Computed values

## PtS (space group No. 131)
PBEsol results
mean atomic volume: 18 Å³ per atom
lab value: volume = 18.36 Å³/atom (diffraction)

## Cd3ZnS3Se (space group Pm)
PET-MAD-S 1.6 (machine-learned potential) results
mean atomic volume: 25 Å³ per atom